Simulation summary

Compound & Symmetry & Case & Functional & V/N [Å3/atom] & experiment \\
\hline
Nb3V3Ru2 & Amm2, no. 38 & SL with (m, n) = (1, 1) & DFT-PBEsol & 15 & - \\
SrMg2AsP & Cmmm & 1 + 1 superlattice & hybrid DFT (HSE06) & 23 & - \\
indium(II) sulfide & Pnnm, no. 58 & - & DFT (r2SCAN) & 25 & volume 23.29 Å³/atom (diffraction) \\
Hf3Zr3CN & P312, no. 149 & SL with (m, n) = (2, 2) & PET-OMAD-S (machine-learned potential) & 18 & - \\
ordered GeAs0.5P0.5 & Amm2, no. 38 & SL with (m, n) = (1, 1) & DFT (r2SCAN) & 19 & - \\
Ba2PtCuSb2 & P-6m2, no. 187 & - & DFT (r2SCAN) & 30 & - \\
ordered Ta0.25Nb0.75Co & I4mm, no. 107 & - & HISS & 14 & - \\
Zn2InGaP2O2 & Pm, no. 6 & SL with (m, n) = (2, 2) & DFT-PBEsol & 17 & - \\
Ti4Mn3Rh & P4/mmm, no. 123 & - & DFT-PBEsol & 13 & - \\
CrO2 & R3m & - & r²SCAN+rVV10 & 9 & CrO2 (P42/mnm): volume 9.50 Å³/atom (diffraction) \\
NaTmS2 & R-3m, no. 166 & - & DFT-PBEsol & 22 & volume 21.88 Å³/atom (293 K, diffraction) \\
NiCuSn4 & P4/mmm & - & DFT (r2SCAN) & 21 & - \\
SrLiCuO2 & P-4m2, no. 115 & SL with (m, n) = (2, 2) & vdW-DF2 & 15 & - \\
VWB4 & Pmma, no. 51 & SL with (m, n) = (2, 2) & DFT-PBEsol & 8 & - \\
LaYRh2In4 & C2/m, no. 12 & SL with (m, n) = (2, 2) & PET-OMat-S (machine-learned potential) & 23 & - \\
Rb2K2AgAuP2 & Pm, no. 6 & SL with (m, n) = (2, 2) & PET-OMat-S (machine-learned potential) & 31 & - \\
Nb2V2PdIn & Cmm2 & 2 + 2 superlattice & DFT-PBEsol & 16 & - \\
AuSn4Sb & R-3m, no. 166 & - & r²SCAN+D3(BJ)-ATM & 28 & - \\
BaSrCu6Si2 & P21/m & 2 + 2 superlattice & DFT-PBEsol & 18 & - \\
CsKNb2N4 & F-43m, no. 216 & - & SevenNet-0 (machine-learned potential) & 23 & - \\
Ba2ZnHgO4 & P21/m & 2 + 2 superlattice & DFT-PBEsol & 22 & - \\
LiAuS & Cmcm, no. 63 & - & DFT (r2SCAN) & 22 & LiAuS (Fddd): volume 18.69 Å³/atom (153 K, diffraction) \\
LaScPd2InGa & P2/c & 2 + 2 superlattice & PET-OMAD-S (machine-learned potential) & 21 & - \\
Rb2SrCaAsP & Pm, no. 6 & SL with (m, n) = (2, 2) & DFT (r2SCAN) & 36 & - \\
Mg4Ru2CuAg & P4/mmm, no. 123 & SL with (m, n) = (2, 2) & PET-OMAD-S (machine-learned potential) & 15 & - \\
Mo2RuPtSi2 & P21/c & 2 + 2 superlattice & hybrid DFT (HSE06) & 14 & - \\
NaInAs & C2/m & - & DFT (r2SCAN) & 27 & - \\
Co2V2Se3S3 & P-1 & 2 + 2 superlattice & DFT-PBEsol & 16 & - \\
SrPbH2O2ClBr & P3m1, no. 156 & SL with (m, n) = (2, 2) & DFT-PBEsol & 19 & - \\
Ti2Si & I4/mcm & - & r²SCAN+SOC & 15 & - \\
BaCdSb2 & P4/nmm, no. 129 & - & hybrid DFT (HSE06) & 32 & - \\
NbSe2H & R3m, no. 160 & - & DFT (LDA) & 16 & - \\